Simulation summary

PBEsol gives AsVO4 in I41/amd a volume of 11.8 Å³ per atom.
HSE06 predicts that aluminium antimonide in P63/mmc (under biaxial strain of +1% in the (0001) plane) has a volume of 23.4 Å³ per atom. Measurements on unstrained AlSb (F-43m) find a volume of 28.86 Å³/atom (diffraction).
BLYP+U gives Hf4C3O in Cmmm a volume of 12.8 Å³ per atom.
MACE-MPA-0 (machine-learned potential) predicts that L12 Fe3Pt in Pm-3m has a volume of 13.1 Å³ per atom. Experiment gives Fe3Pt (Pm-3m) a volume of 14.49 Å³/atom (diffraction).